Computed values

Compound; Symmetry; Case; experimental value; Theory; Remark; Result
beta-cristobalite-type GeO2; I-42d, tetragonal; -; GeO2 (rutile, P42/mnm): optical gap 5.35 eV (direct-allowed transition); rVV10; -; calculated E_gap 3.28 eV
GaAlBN3; P3m1; at 5 GPa; -; mBJ; doubtful; harmonic mean of the directional hole effective masses 0.668 m_0
CdO4Y2; I4/mmm, tetragonal; under 4 GPa pressure; -; GGA-PBE; doubtful: the gap is so narrow that the bands may be crossed or inverted; calculated E_g^dir 0.477 eV
HgZnSiS4; I-4; -; -; PET-OMAD-S (machine-learned potential); -; C44 29.92 GPa
N2TeTh2; I4/mmm, tetragonal; -; -; GGA-PBEsol; without LO-TO splitting; maximum zone-center phonon frequency (no LO-TO splitting) 540 cm^-1
Cu2FeSe4Ti; I-42m, tetragonal; -; -; LDA; -; magnetic moment 0.00 μB/atom
Li2SbNbO6; R-3; +2% uniaxial strain along [11-20]; -; HSE06@PBE; -; calculated E_g^dir 5.113 eV
GeBiSbSe4; -; sheet; -; LDA; doubtful; WF 5.75 eV
AlBP2; R3m, rhombohedral; -; -; SevenNet-l3i5 (machine-learned potential); -; volume per atom 15.6 Å^3/atom
CsBiF6; R-3; -; -; GW (G0W0@PBE); -; calculated E_g^dir 6.476 eV
cubic perovskite O3SrTi; -; -1% [110] uniaxial strain; unstrained O3SrTi (Pm-3m): smallest direct gap 3.74 eV (photoelectrolysis quantum efficiency); HSE; -; calculated E_g^dir 3.670 eV
Co2FePt; Cm, monoclinic; +1.5% [001] uniaxial strain; -; GGA-PBE; -; "density of states N(E) averaged over approximately E_F ± 0.4 eV 1.104 states/eV per atom; spin polarization P close to the Fermi level -58.26 %; largest atomic spin magnetic moment 2.824 μ_B; strain energy 2.462 meV per atom; stress along the uniaxial loading direction (positive for tension) 4.343 GPa"
CuAu-ordered GaAlAs2; P-4m2; -; -; mBJ; -; calculated E_gap 1.75 eV
tetragonal perovskite BaO3Ti; -; +2.4% [110] uniaxial strain, lateral dimensions fixed; -; GGA-PBEsol; -; "strain energy 6.912 meV per atom; stress along the uniaxial loading direction (positive for tension) 7.362 GPa"
GaLi2Rh; F-43m, cubic; -; volume 13.72 Å³/atom (diffraction); GGA-PBEsol; -; volume per atom 13.1 Å^3/atom
ScIn3O6; R3; +1% uniaxial strain along [11-20]; -; GGA-PBEsol; -; average electron effective mass 0.27 m_0
F2GeN2Si; Cmmm, orthorhombic; under 1.5 GPa pressure; -; PBE+D3(BJ); -; "a-axis length 5.836 Å; b-axis lattice constant 7.279 Å; lattice constant c 2.836 Å; calculated density 4.596 g/cm^3; average nearest-neighbour interatomic distance 1.873 Å; maximum first-shell bond length around nitrogen 1.812 Å"
Cs2GeI6Sn; P4/m, tetragonal; -; Cs2GeI6Sn (alloy, R3m): band gap 1.5 eV (film, optical absorption); revPBE; -; calculated E_gap 0.50 eV
O3SiZn; Pnma, orthorhombic; -; -; GGA-PBEsol; -; "polycrystalline P-wave velocity 9.025 km s⁻¹; transverse elastic wave velocity in the polycrystal 5.103 km s⁻¹; Debye temperature Θ_D from the average sound velocity 833.8 K"
Fe2Mn3Ni5; P4/mmm, tetragonal; -; -; GGA-PBEsol; -; magnetic moment 1.99 μB/atom
NaCuSe; P4/nmm; -2.4% uniaxial strain along [110]; -; GGA-PBEsol; without LO-TO splitting; maximum zone-center phonon frequency (no LO-TO splitting) 210 cm^-1
Al4Ba; I4/mmm, tetragonal; -; -; AM05; -; density of states N(E) averaged over approximately E_F ± 0.2 eV 0.266 states/eV per atom
AsCsI4; Cmmm, orthorhombic; -; -; HSE06@PBE; -; calculated E_g^dir 1.813 eV
WMo3S3Te5; Pm; +1.6% biaxial strain in the (001) plane; -; GGA-PBE; -; average electron effective mass 0.67 m_0
GePbSSe; Pmn2_1, orthorhombic; +4.5% [001]/[100] shear strain; -; GLLB-SC; -; calculated E_g^dir 0.972 eV
Cd2Se3TeZn2; P3m1, trigonal; -; -; HSE06@PBE; -; calculated E_g^dir 1.350 eV
Ba2La2MnO6; I4/mmm, tetragonal; -0.5% [110] uniaxial strain; -; GGA-PBEsol; -; volume per atom 16.4 Å^3/atom
S3SeZn4; P3m1, trigonal; under 4.5 GPa pressure; -; GGA-PBEsol; -; volumetric strain -5.206 %
BiNiO6V; Cc, monoclinic; -; -; RPBE; -; largest atomic spin magnetic moment 0.982 μ_B
ScInN2; Pmn21; +1.6% uniaxial strain along [001]; -; r2SCAN+D3(BJ); without LO-TO splitting; maximum zone-center phonon frequency (no LO-TO splitting) 633 cm^-1
Li2NbO6Ta; C2, monoclinic; +1% [001] uniaxial strain, lateral dimensions fixed; -; HSE06@PBE; -; calculated E_gap 5.80 eV
AlBiO3; R3c, rhombohedral; under 5 GPa pressure; -; CHGNet 0.3.0 (machine-learned potential); -; "C44 71.73 GPa; polycrystalline Poisson's ratio ν (Hill average) 0.320; polycrystalline P-wave velocity 5.493 km s⁻¹; transverse elastic wave velocity in the polycrystal 2.828 km s⁻¹; Debye temperature Θ_D from the average sound velocity 424.7 K"